Formula & Space group & System & experimental value & Functional & Result \\
\hline
HfTiSe2Te2 & P2/m & free-standing 2D crystal, 2-layer-thick film & - & r2SCAN+rVV10 & DOS near E_F (about ±0.2 eV) 0.231 states/eV per atom \\
ScTaB4 & Pmmm & point defect Nb_Sc, 1 of 4 replaced & - & GGA-PBEsol & DOS near E_F (about ±0.4 eV) 0.177 states/eV per atom \\
ordered GaTe0.75Se0.25 & P-3m1 & point defect Sb_Te (site 3 of 3), 1 of 18 replaced & - & PBE+D3(BJ) & calculated E_LUMO − E_HOMO 0.000 eV \\
PbCdSnTe3 & P3m1 & - & - & GGA-PBEsol & lowest zone-center optical phonon frequency (negative if imaginary) 51.96 cm⁻¹ \\
Ce2YO3 & P-3m1 & Hf substituting for Y, 1 in 4 & - & PET-OMat-S (machine-learned potential) & substitution energy E_sub 1.29 eV \\
TiGeSi2O8 & Immm & point defect P_O (next to 2 Si and 1 Ti), 1 of 24 replaced & - & r²SCAN & cell length a 5.669 Å; unit-cell edge length b 6.127 Å; unit-cell edge length c 6.432 Å; average nearest-neighbor distance at the 3-coordinate dopant site 2.161 Å; ΔV/V (per-atom volumes) 5.282 % \\
Hf2TiC3 & P-3m1 & point defect V_Ti^{×}, 24-atom cell, chemical potentials of the pure elements & - & PET-MAD-S 1.6 (machine-learned potential) & ΔE_f 9.54 eV \\
ordered In0.75Ga0.25Te(100) surface & I-42m & thickness t = 8.3 Å & - & SevenNet-l3i5 (machine-learned potential) & surface energy σ 0.07 J m⁻² \\
InGaO3 & R-3 & - & InGaO3 (P63/mmc): volume = 11.42 Å³/atom (diffraction) & r²SCAN & volume 11.1 Å³ per atom \\
NbWO4(100) surface & Cmmm & thickness t = 3.5 Å & - & PET-OMAD-S (machine-learned potential) & surface energy σ 1.43 J m⁻² \\
TiTaAl4 & Amm2 & - & - & SCAN & DOS near E_F (about ±0.4 eV) 0.406 states/eV per atom \\
rocksalt scandium nitride & Fm-3m & - & a = 4.44 Å (diffraction), density = 4.21 g/cm³ (cubic, theoretical (fully dense) density) & GGA-PBE & cell length a 4.511 Å; mass per unit volume 4.266 g/cm3; mean nearest-neighbour distance 2.256 Å; average bond length from N to its 6 closest atoms 2.256 Å \\